LiOH in I41/acd by DFT-HSE06 → energy of formation -1.6 eV per atom [measured: LiOH (tetragonal, P4/nmm): formation enthalpy = -487.2 kJ/mol (298 K)]
PbTaS2 in P63/mmc by DFT-r2SCAN → energy of formation -1.0 eV per atom
MnTc2Si in Fm-3m by DFT-r2SCAN → energy of formation -0.4 eV per atom
Ni5Lu in P6/mmm by DFT-r2SCAN → energy of formation -0.3 eV per atom
BiMg3Sb in P3m1 by DFT-r2SCAN → energy of formation -0.4 eV per atom
PtMg2Si in P63/mmc by DFT-r2SCAN → energy of formation -0.7 eV per atom
SnSO4 in Pnma by DFT-HSE06 → energy of formation -1.4 eV per atom
AlLiSe2 in Pna21 by r2SCAN+D4 → energy of formation -1.3 eV per atom
CaSrSi2N4 in I-4 by DFT-r2SCAN → energy of formation -1.4 eV per atom
Cu3TlS2 in C2/m by DFT-r2SCAN → energy of formation -0.3 eV per atom [measured: formation enthalpy = -159 kJ/mol (298 K, EMF)]
CaZnP2 in R-3m by DFT-r2SCAN → energy of formation -0.3 eV per atom
SrSn3 in P63/mmc by DFT-r2SCAN → energy of formation -0.4 eV per atom
Rb3Pd2CuTe2 in Cm, no spin by DFT-r2SCAN → energy of formation -0.6 eV per atom
orthorhombic SnCa2 by r2SCAN+rVV10 → energy of formation -0.8 eV per atom
AuMg2Li in P63/mmc by DFT-r2SCAN → energy of formation -0.4 eV per atom
Pt3CoK2Te6 in P-3m1 by r2SCAN+rVV10 → energy of formation -0.5 eV per atom
TiBe2O4 in I-42d by DFT-r2SCAN → energy of formation -3.0 eV per atom
Li2Si in R-3m by DFT-r2SCAN → energy of formation -0.2 eV per atom
Ga8LaCa3 in P6/mmm by DFT-r2SCAN → energy of formation -0.6 eV per atom
MgZnSn in F-43m by DFT-PBE → energy of formation 0.0 eV per atom
zincblende MgTe by DFT-r2SCAN → energy of formation -1.1 eV per atom [measured: MgTe (wurtzite, P63mc): formation enthalpy = -209.3 kJ/mol (298 K)]
Au2K Laves phase by DFT (LDA) → energy of formation -0.3 eV per atom
ThAg2Tl2Te4 in C2/m by r2SCAN+rVV10 → energy of formation -0.7 eV per atom
K5LiSb2 in P63/mmc by DFT-r2SCAN → energy of formation -0.6 eV per atom